Calculated properties

Q: What does PBEsol give for ordered Ga0.5Al0.5N (P3m1, no. 156) (uniaxial [0001] strain of +3%)?
A: The average Poisson strain is -0.522 %.

Task: estimate the PBEsol result for α-Ti3AlC2 ((0001) plane strained biaxially by +1.5%).
Answer: density of states within about 0.4 eV of the Fermi energy 0.324 states/eV per atom, E(ε) − E(0) 6.974 meV/atom and half-trace of the in-plane stress tensor (compression negative) 5.906 GPa

Q: What does HSE06 give for a sheet of CdMnCl4 (+3.6% biaxial strain in its plane)?
A: The theoretical band gap Eg is 4.55 eV.

Task: estimate the PBE result for hcp Au (P63/mmc) (+1.6% biaxial strain in the (11-20) plane, other dimensions held).
Answer: average nearest-neighbor distance 2.921 Å, distance from gold to the closest atom in its first coordination shell 2.921 Å and maximum first-shell bond length around gold 3.008 Å

Task: estimate the PW91 result for Cu2MnGaSe4 (I-4, no. 82).
Answer: magnetic moment per atom 0.50 μB per atom

Q: What does PBE give for ordered CoNiSi0.75Ge0.25 (Pm, no. 6) (uniaxial [010] strain of -1%)?
A: The volume per atom is 11.0 Å^3/atom.

Q: What does PET-OMAD-S+D3(BJ) (machine-learned potential) give for CdZrCSe (P3m1, no. 156)?
A: The lowest zone-center optical phonon frequency (negative if imaginary) is 64.44 cm-1.

Task: estimate the PBE result for RuMoP (P-62m, no. 189) (at the lattice parameters of ZrMoP).
Answer: DOS at the Fermi level 1.098 states/eV per atom, spin polarisation in the vicinity of the Fermi level -24.59 % and maximum local spin moment 0.410 μ_B

Q: What does PBEsol give for CaZrC4 (P-1) (P-1 order with 50% unlike pairs)?
A: The E_form is -0.02 eV atom⁻¹.

Task: estimate the PET-OMAD-S+D3(BJ) (machine-learned potential) result for ordered W0.5Mo0.5SSe (P-6m2, no. 187) ((0001) plane strained biaxially by -1.5%).
Answer: E(ε) − E(0) 7.247 meV/atom and half-trace of the in-plane stress tensor (compression negative) -4.495 GPa

Q: What does HSE06 give for Pb2HfTiO6 (R3m)?
A: The theoretical minimum direct band gap is 4.232 eV.

Task: estimate the LDA (VWN) result for Ti3Mo2Cu5 (P3m1, no. 156).
Answer: theoretical band gap Eg 0.00 eV

Task: estimate the PBE result for Ga2AlSbAs2 (I-4m2, no. 119).
Answer: bulk modulus B 56 GPa

Q: What does PBEsol+D3(BJ) give for ZnSiCl6 (P-3, no. 147) (remark: doubtful: it includes the strain energy of another functional's geometry)?
A: The E_form is -1.11 eV atom⁻¹.

Task: estimate the PBEsol result for L12 LaPd3 (Pm-3m) (-2% biaxial strain in the (001) plane).
Answer: average vF 7.298 10⁵ m/s, E(ε) − E(0) 9.143 meV/atom and half-trace of the in-plane stress tensor (compression negative) -4.256 GPa

Task: estimate the PBEsol result for BaZnOS (Cmcm, no. 63) (uniaxial [100] strain of -2%).
Answer: E(ε) − E(0) 2.776 meV/atom and longitudinal stress in uniaxial tension (+) or compression (−) -2.216 GPa

Task: estimate the PET-OMAD-S (machine-learned potential) result for Ge3C (P3m1, no. 156) ((10-10) plane strained biaxially by -1.2%).
Answer: E(ε) − E(0) 3.013 meV/atom and half-trace of the in-plane stress tensor (compression negative) -2.482 GPa

Q: What does r²SCAN give for In2Ga2P3Sb (Amm2)?
A: The volume per atom is 25.0 Å^3/atom.

Q: What does PBEsol give for Sr2TiTaO6 (P4/mmm, no. 123)?
A: The D_calc is 6.645 g cm⁻³, the average nearest-neighbor distance is 2.126 Å, the a is 3.966 Å, the cell length c is 7.944 Å and the mean bond length between the Ti site and its 5 nearest neighbours is 1.983 Å.

Task: estimate the PET-OMat-S (machine-learned potential) result for K3NaCuCl6 (R-3m).
Answer: C11 18.14 GPa, C12 14.41 GPa, C13 6.80 GPa, C33 26.08 GPa and C44 -1.40 GPa

Task: estimate the LDA result for Hf3SnSe8 (C2/m, no. 12).
Answer: D_calc 7.447 g cm⁻³, average nearest-neighbor distance 2.601 Å, a 13.00 Å, b 7.566 Å, cell length c 5.830 Å and cell angle beta (conventional cell) 90.28 degrees

Task: estimate the PBE result for Hf2WSiO8 (I-4m2).
Answer: volume per atom 12.0 Å^3/atom

Q: What does PBE give for Sc3LaN (Pm-3m, no. 221)?
A: The density of states within about 0.2 eV of the Fermi energy is 1.244 states/eV per atom.

Q: What does PBE give for CdZn5O6 (P3m1, no. 156) ((0001) plane strained biaxially by -1%)?
A: The (0001) out-of-plane strain is 0.893 %.

Q: What does CHGNet 0.3.0 (machine-learned potential) give for HfGeO4 (I-4m2)?
A: The C44 is 14.44 GPa, the ν (Hill average) is 0.422, the longitudinal wave velocity of the polycrystalline aggregate is 5.707 km/s, the polycrystalline transverse sound velocity is 2.101 km/s and the elastic Debye temperature θD is 305.0 K.

Task: estimate the PW91 result for NbPtSe2Te2 (P2/m, no. 10).
Answer: theoretical band gap Eg 0.00 eV

Q: What does PBE give for Cr6SiAs (Pm-3, no. 200) (remark: doubtful)?
A: The E_form is -0.20 eV atom⁻¹.

Q: What does PET-OMat-S (machine-learned potential) give for TlAlPAs (R3m, no. 160)?
A: The bulk modulus B is 56 GPa.

Measurements on AgGaSe2 (I-42d) find a highest zone-centre phonon of 254.8 cm⁻¹ (Raman scattering).
Task: estimate the r²SCAN result for chalcopyrite AgGaSe2 (remark: without LO-TO splitting).
Answer: maximum zone-center phonon frequency (no LO-TO splitting) 240 cm-1

Task: estimate the LDA result for Ta3SbO10 (Pm).
Answer: hole effective mass (harmonic mean over directions) 2.163 m_e

Q: What does PBE+D3(BJ) give for ordered In0.75Ga0.25Se0.75S0.25 (P3m1, no. 156) ((0001) plane strained biaxially by +2.4%)?
A: The (0001) out-of-plane strain is -1.510 %.

Q: What does PBEsol give for MnFePd6 (P4/mmm, no. 123)?
A: The a is 3.841 Å, the cell length c is 7.664 Å, the D_calc is 11.00 g cm⁻³ and the average nearest-neighbor distance is 2.699 Å.